Computed values

According to RS-DDH, Si3TeO8 (C2) (on the lattice of TeSe3O8) has a calculated minimum direct band gap of 5.820 eV.

According to r2SCAN meta-GGA, rhombohedral ordered Ga$_{0.2}$Al$_{0.8}$P$_{0.8}$As$_{0.2}$ (R3m, No. 160) (applied [0001]–[11-20] shear of +2.4%) has a calculated minimum direct band gap of 2.237 eV.

According to HSE06 hybrid DFT, orthorhombic Cs$_{3}$VO$_{2}$S$_{2}$ (Imm2, No. 44) has a calculated minimum direct band gap of 3.448 eV.

At the HSE06 hybrid DFT level, MnAlB (C2/m) shows a calculated minimum direct band gap of 1.315 eV, an arithmetic mean of the Voigt and Reuss shear moduli of 147.2 GPa, a Hill Young's modulus E$_{H}$ of 356.3 GPa, a Hill-averaged Poisson ratio of 0.210, a polycrystalline longitudinal sound velocity of 8.895 km/s and an isotropic aggregate V$_{S}$ of 5.386 km/s.

According to evGW0@r2SCAN, rhombohedral GeCl$_{3}$ (R-3, No. 148) (at p = 4 GPa) has a calculated minimum direct band gap of 6.883 eV and a median of the optical transition energies of 12.20 eV.

At the HSE06 hybrid DFT level, ferroelectric LiNbO3 (R3c) (+2.25% shear strain between [0001] and [11-20]) shows a calculated minimum direct band gap of 5.057 eV, an energy difference ΔE with respect to the unstrained lattice of 0.960 meV per atom and a shear stress of 1.337 GPa. Experiment gives unstrained LiNbO3 (R3c) a smallest direct gap of 3.8 eV (single crystal, optical absorption).

At the evGW@r2SCAN level, tetragonal ordered Mg$_{0.5}$Zn$_{0.5}$O (I-42d, No. 122) ((001)-plane biaxial strain: +1.5%, cell clamped out of plane) shows a calculated minimum direct band gap of 4.907 eV. In experiments on Mg0.5Zn0.5O (alloy, P63mc), the band gap is 4.5 eV (film).

According to r2SCAN meta-GGA, tetragonal Cs$_{2}$MgBr$_{2}$Cl$_{2}$ (I4/mmm, No. 139) has a calculated minimum direct band gap of 5.092 eV.